Computed values

Measurements on SrH2 (orthorhombic, Pnma) find a formation enthalpy of -42.2 kcal/mol. PBE+D2 gives SrH2 (Fm-3m) an E_f of -0.59 eV/atom.
PBEsol gives BiCuSeTe (R3m) an E_f of 0.00 eV/atom.
LDA predicts that manganese molybdate (Cmmm) (under biaxial strain of +0.5% in the (010) plane) has a net magnetization of 0.37 μB per atom.
PBE+U gives CsBeNiF6 (Imma) a net magnetization of 0.00 μB per atom.
PET-OMat-S (machine-learned potential) predicts that ordered TiTa0.5Nb0.5W2 (P2/m) (uniaxial strain ∥ [100]: +1.5%) has a total energy per atom referenced to zero strain of 1.694 meV per atom and a uniaxial normal stress (compression negative) of 2.136 GPa.
PBEsol predicts that a two-dimensional crystal of ordered GaTe0.5Se0.5 (remark: doubtful) has an ionisation energy of 5.44 eV.
PBE predicts that HfSi2N4 (Pm) (at the lattice parameters of GeSi2N4) has a theoretical band-gap energy of 2.33 eV.
AM05 predicts that a two-dimensional crystal of ordered Hf0.25Zr0.75S2 has an electron affinity of 5.27 eV.
PBEsol gives W5Ge3 (P63/mcm) a lattice parameter along the a axis of 7.365 Å, a c-axis lattice parameter of 5.144 Å, a density of 15.63 g/cc, an average nearest-neighbor distance of 2.549 Å, a distance from tungsten to the closest atom in its first coordination shell of 2.542 Å and a longest W–X distance (X = first-shell neighbor) of 3.202 Å.
PET-OMAD-S (machine-learned potential) gives Sc3GaO6 (R3) (under biaxial strain of -1% in the (0001) plane) a total energy per atom referenced to zero strain of 2.556 meV per atom and an average in-plane stress (tensile positive) of -3.692 GPa.
GFN1-xTB (tight binding) predicts that CSi2 (Imma) has a mean atomic volume of 15.1 Å3/atom.
GW (G0W0 from PBE) predicts that ordered Sn0.25Ge0.25Si0.5O2 (Pm) (under biaxial strain of +2% in the (010) plane) has a theoretical band-gap energy of 3.75 eV.
PBEsol predicts that ZnN2H4Se (P21) has an E_f of -0.33 eV/atom.
When VN (Fm-3m) is measured, the volume is 8.79 Å³/atom (diffraction). PBEsol predicts that WC-type vanadium mononitride (P-6m2) has a mean atomic volume of 8.4 Å3/atom.
PBE gives GaIn2BaNaP4 (P-42m) (uniaxial strain ∥ [001]: -4.5%) a mean strain normal to the load axis of 1.454 %.
LDA predicts that Cr2SbTe (P-6m2) (remark: doubtful: it includes the strain energy of another functional's geometry) has an E_f of 0.22 eV/atom.
r2SCAN+D3(BJ)-ATM gives Mo4Se5Te3 (Pm) (-0.5% biaxial strain in the (001) plane) a total energy per atom referenced to zero strain of 0.680 meV per atom and an average in-plane stress (tensile positive) of -0.963 GPa.
PBE gives orthorhombic sodium fluoroborate (under biaxial strain of +1% in the (001) plane) a total energy per atom referenced to zero strain of -0.113 meV per atom and an average in-plane stress (tensile positive) of 0.483 GPa.
r2SCAN+D3(BJ) gives ordered ScCl1.5Br1.5 (R3) a mean high-frequency relative permittivity of 3.568, a long-wavelength index of refraction (isotropic average) of 1.889 and a birefringence (ne − no) of -0.169.
PET-OMat-S (machine-learned potential) gives AlCuBaH6 (F-43m) (remark: without LO-TO splitting) a highest-frequency Γ mode without LO–TO splitting of 1269 cm⁻¹.
PBEsol gives AlTlHfAs2 (P-4m2) an E_f of -0.16 eV/atom.
r2SCAN gives PtIr (P-3m1) a density of electronic states g(E) within roughly 0.2 eV on either side of the Fermi level of 1.425 states/eV per atom.
PBE+U predicts that LiFeF4 (P21/c) has a mean atomic volume of 11.5 Å3/atom.
r2SCAN predicts that ordered PtNiSi0.5Ge1.5 (Pm) (under biaxial strain of +3% in the (010) plane) has a lattice parameter along the a axis of 5.643 Å, a lattice parameter b of 3.453 Å, a c-axis lattice parameter of 6.162 Å, a density of 10.42 g/cc, an average nearest-neighbor distance of 2.408 Å and a distance from silicon to the closest atom in its first coordination shell of 2.336 Å.
PBE predicts that cubic perovskite GeTiO3 (remark: doubtful) has a directional harmonic mean hole mass ⟨1/mh*⟩⁻¹ of 1.501 mₑ.
PBEsol predicts that Cu2NiIr (P4mm) has a density of 13.16 g/cc, an average nearest-neighbor distance of 2.507 Å, a lattice parameter along the a axis of 2.611 Å, a c-axis lattice parameter of 6.996 Å and an Ir-site bond length averaged over the 12 nearest neighbours of 2.595 Å.
PBE predicts that GaAl3N4 (P-43m) (-1% biaxial strain in the (001) plane) has a total energy per atom referenced to zero strain of 1.972 meV per atom and an average in-plane stress (tensile positive) of -2.758 GPa.
PBEsol predicts that W2MoO9 (Cmmm) (+3.38% shear strain between [001] and [100]) (remark: doubtful: the gap is so narrow that the bands may be inverted) has a directional harmonic mean hole mass ⟨1/mh*⟩⁻¹ of 1.865 mₑ.
HSEsol gives ordered Ba0.5Ca0.5ZrO3 (P4/mmm) a theoretical band-gap energy of 4.73 eV.
PBEsol predicts that Sn3GaHf5 (P63/mcm) has a mean atomic volume of 20.2 Å3/atom.
r2SCAN predicts that NiCoFe (P3m1) has a density of electronic states g(E) within roughly 0.2 eV on either side of the Fermi level of 0.973 states/eV per atom, a Fermi velocity averaged over the Fermi surface of 2.996 10⁵ m/s, a near-EF spin polarization of -72.75 % and a largest local spin magnetic moment μ_spin of 2.767 μB.
WC gives B2AsSb (P-4m2) (under biaxial strain of -1% in the (001) plane) a total energy per atom referenced to zero strain of 2.421 meV per atom and an average in-plane stress (tensile positive) of -2.466 GPa.